First-principles data

Compound; Space group; Case; Theory; Remark; Result; experimental value
Yb3InC; Pm-3m, no. 221; uniaxial strain ε = -1% along [111]; PBEsol; -; volume per atom 23.9 A^3/atom; -
CdTe; P6422; -; r2SCAN; -; volume per atom 31.2 A^3/atom; CdTe (F-43m): volume 34.01 Å³/atom (diffraction)
Ru3Si2B2; Cmmm; -; PBEsol+DMFT; -; "largest screened d-shell local moment in the paramagnetic phase 0.084 Bohr magnetons; highest instantaneous on-site magnetic moment of the d electrons 1.490 Bohr magnetons; quasiparticle mass enhancement 1.109"; -
USb2; P4/nmm, no. 129; -; AM05; -; magnetic moment 0.00 μB/atom; -
PbMn6Te7; R3m, no. 160; -; PET-OMat-S (machine-learned potential); -; formation energy from the elements -0.09 eV/atom; -
V3S2Se4; P3m1, no. 156; -; r²SCAN+D3(BJ); -; magnetic moment 0.33 μB/atom; -
BiOBr; -; 2D sheet; SevenNet-0 (machine-learned potential); -; mean in-plane stiffness (2D Young's modulus) 71.93 N/m; -
Mg7Zn; P-6m2; +0.5% uniaxial strain along [1-100]; BEEF-vdW; -; volume per atom 21.8 A^3/atom; -
TlInAl2Po4; P4/nbm, no. 125; -; PET-MAD-S 1.6 (machine-learned potential); -; formation energy from the elements -0.31 eV/atom; -
Ti4IrRh3As4; P-43m, no. 215; -; rSCAN; doubtful: it includes the strain energy of another functional's geometry; formation energy from the elements -0.99 eV/atom; -
Ag2HgSiSeTe3; Cm, no. 8; -; LDA; doubtful: the gap is so narrow that the bands may be crossed or inverted; calculated band gap 0.11 eV; -
orthorhombic-II HfO2; -; +1.5% (001) biaxial strain; SevenNet-0 (machine-learned potential); -; volume per atom 10.3 A^3/atom; unstrained HfO2 (P21/c): volume 11.53 Å³/atom (diffraction)
V4Ir4Zn3Cu; I4mm, no. 107; -; r²SCAN-L; -; density of states N(E) averaged over approximately EF ± 0.4 eV 0.418 states/eV per atom; -
UCu2Si2; P4/nmm, no. 129; +1% (100) biaxial strain; r2SCAN; -; magnetic moment 0.50 μB/atom; unstrained UCu2Si2 (I4/mmm): saturation moment per atom 0.31 μB (single crystal, 4.2 K, magnetisation)
Ag7Cu; Cmmm; -; PET-MAD-S 1.6 (machine-learned potential); -; B0 90 GPa; -
LuSeH; P-6m2, no. 187; -; HSE06; -; volume per atom 15.7 A^3/atom; -
UNi2; Cmcm, no. 63; -; SevenNet-0 (machine-learned potential); without LO-TO splitting; ω_max(Γ) 240 cm-1; -
SrCaLa2CoTe2O12; R3; -; HSE06; -; volume per atom 12.9 A^3/atom; -
Ni4In2SnSb; Pm, no. 6; lattice fixed to that of Cu4In2SnSb; PBEsol+DMFT; -; "largest screened d-shell local moment in the paramagnetic phase 0.082 Bohr magnetons; highest instantaneous on-site magnetic moment of the d electrons 0.988 Bohr magnetons; quasiparticle mass enhancement 1.364"; -
LaNiSb; P6_3/mmc, no. 194; -; LDA; doubtful: it includes the strain energy of another functional's geometry; formation energy from the elements -0.86 eV/atom; -
BaRuSbO6; P312, no. 149; -; r2SCAN; -; "unit-cell edge length a 5.277 Å; length of lattice vector c 5.774 Å; mass per unit volume 5.439 g cm⁻³; average nearest-neighbor distance 2.048 Å"; -
NiCo4Pd; P3m1, no. 156; -; SCAN+rVV10; -; magnetic moment 1.40 μB/atom; -
GeBr3; R-3, no. 148; -; mTASK; doubtful; directional harmonic mean hole mass ⟨1/mh*⟩⁻¹ 2.937 m_0; -
ordered CdS0.25Se0.5Te0.25; I-42m, no. 121; -; PBEsol; -; CBM effective mass 0.06 m_0; -